{"formula": "ζ′-Au5Sn", "case": "-0.75% biaxial strain in the (0001) plane", "xc": "DFT-PBE", "volume [Å³ per atom]": 18.8, "measured": "unstrained Au5Sn (R32): volume = 17.88 Å³/atom (diffraction)"}
{"formula": "Ag2TaNbO6", "sg": "R3, rhombohedral", "xc": "DFT-PBE", "volume [Å³ per atom]": 12.5}
{"formula": "Na4BN2Cl", "sg": "P4/mmm, tetragonal", "xc": "PET-MAD-S 1.6 (machine-learned potential)", "volume [Å³ per atom]": 25.9}
{"formula": "NiPt", "sg": "Pm-3m, cubic", "xc": "DFT-r2SCAN", "volume [Å³ per atom]": 12.9}
{"formula": "PbCd3Se4", "sg": "R3m", "xc": "DFT-PBE", "volume [Å³ per atom]": 32.2}
{"formula": "LaScB2O6", "sg": "R-3, rhombohedral", "case": "+1.5% uniaxial strain along [11-20]", "xc": "DFT-r2SCAN", "volume [Å³ per atom]": 11.9}
{"formula": "Nb3W4Mo", "sg": "Cmm2, orthorhombic", "case": "-2% biaxial strain in the (001) plane", "xc": "PET-OMat-S (machine-learned potential)", "volume [Å³ per atom]": 16.5}
{"formula": "CuMnO2", "sg": "P-1, triclinic", "case": "at 4.5 GPa", "xc": "DFT-PBE", "volume [Å³ per atom]": 11.3, "measured": "CuMnO2 (C2/m) at ambient pressure: volume = 11.38 Å³/atom (diffraction)"}